Computed values

vdW-DF2 gives Ca2N (dicalcium nitride) in R-3m, no. 166 an atomic volume of 24.4 A^3/atom. In the lab, Ca2N (R-3m) shows a volume of 24.02 Å³/atom (298 K, diffraction).
vdW-DF2 gives C15 ZrCo2 in Fd-3m, no. 227 an atomic volume of 14.6 A^3/atom. In the lab, ZrCo2 (Fd-3m) shows a volume of 13.89 Å³/atom (diffraction).